| compound | symmetry | system | method | remark | result | measured |
|---|---|---|---|---|---|---|
| AlGa$_{2}$In$_{3}$N$_{6}$ | Cm | at 4 GPa | GFN1-xTB (tight binding) | - | volume 14.2 Å^3/atom | - |
| MgO$_{2}$Pb | P4mm | - | rev-vdW-DF2 | - | theoretical density 6.248 g/cm3; average nearest-neighbour interatomic distance 2.104 Å; cell parameter a 3.993 Å; average distance from the Pb site to its 4 nearest neighbors 2.344 Å | - |
| CsCuVO4 | P31c | - | PBE+U | - | cell parameter a 5.676 Å; lattice parameter c 9.667 Å | - |
| O$_{4}$TaTi | Cmmm | - | r2SCAN | - | DOS within ~0.2 eV of E$_{F}$ 0.467 states/eV per atom; spin polarization ratio near the Fermi energy 74.75 %; maximum site-projected spin moment 0.562 μB | - |
| AlInN$_{5}$Sc$_{3}$ | R3m | - | LDA | - | conduction-band effective mass 0.45 mₑ | - |
| INPb$_{2}$ | R$\bar{3}$m | - | LDA | - | DOS within ~0.2 eV of E$_{F}$ 0.147 states/eV per atom | - |
| beta1-Ni$_{3}$Si | - | - | GFN1-xTB (tight binding) | without LO-TO splitting | highest-frequency Γ mode without LO–TO splitting 159 cm-1 | - |
| NbTa3Si4 | Pmmm | - | PET-OMat-S (machine-learned potential) | - | volume 16.0 Å^3/atom | - |
| AlSnSr | P$\bar{6}$m2 | - | BLYP | doubtful: it includes the strain energy of another functional's geometry | formation enthalpy -0.43 eV/atom | - |
| Mn$_{3}$Ni$_{3}$P$_{2}$Sb | P$\bar{6}$ | - | SevenNet-l3i5 (machine-learned potential) | without LO-TO splitting | highest-frequency Γ mode without LO–TO splitting 403 cm-1 | - |
| Ti3MoSi3Ge | Pmm2 | +1.2% biaxial strain in the (001) plane | PBEsol | - | volume 14.7 Å^3/atom | - |
| Co$_{3}$FeNi$_{3}$Pd | P$\bar{4}$m2 | -2.4% uniaxial strain along [001] | SevenNet-0 (machine-learned potential) | - | E$_{strained}$ − E$_{unstrained}$ 1.679 meV atom⁻¹; uniaxial tensile stress (negative in compression) -1.836 GPa | - |
| AlN | - | -1.5% biaxial strain in the (11-20) plane | PBE | - | total (electronic + ionic) dielectric constant 8.6 | unstrained AlN (wurtzite, P63mc): static permittivity = 8.8 |
| Sn2Pb6Se5Te3 | Pm | - | r2SCAN+rVV10 | doubtful | m$_{h}$* (harmonic average over directions) 0.127 mₑ | - |
| CaCu5-type Co$_{5}$Gd | - | - | PBE | - | formation enthalpy -0.07 eV/atom | - |
| ordered W$_{0.5}$Mo$_{0.5}$Se$_{2}$ | - | 2D sheet | WC | - | CBM depth below vacuum 5.02 eV | - |
| Au$_{2}$CuGe$_{3}$ | P$\bar{3}$m1 | -0.75% biaxial strain in the (0001) plane | PBE | - | volume 18.6 Å^3/atom | - |
| ordered Mg$_{0.5}$Zn$_{0.5}$O | P3m1 | +1.2% biaxial strain in the (0001) plane | PBE | - | strain perpendicular to the (0001) plane -1.280 % | - |
| monoclinic wolframite NbO$_{4}$Sc | - | +1% biaxial strain in the (001) plane | HSEsol | - | calculated band gap 4.99 eV | NbO4Sc (P2/c): optical gap = 4.8 eV (from a fit with excitons, not a Tauc plot, at room temperature, by diffuse reflectance, on a powder) |
| HfO$_{2}$ | Pbca | - | HSEsol | - | calculated band gap 5.96 eV | HfO2 (amorphous): band gap = 5.7 eV (electron energy loss spectroscopy) |
| In$_{2}$Y | P4/nmm | - | SevenNet-0 (machine-learned potential) | - | bulk modulus B$_{0}$ 52 GPa | - |
| BiS$_{3}$Sb | - | 2D sheet | PBE0@PBE | doubtful | CBM depth below vacuum 4.81 eV | - |
| Br$_{3}$Ru | P6$_{3}$/mcm | - | LDA | - | calculated band gap 0.00 eV | - |
| Ta3Nb4VN8 | Cm | - | SevenNet-l3i5 (machine-learned potential) | - | volume 10.8 Å^3/atom | - |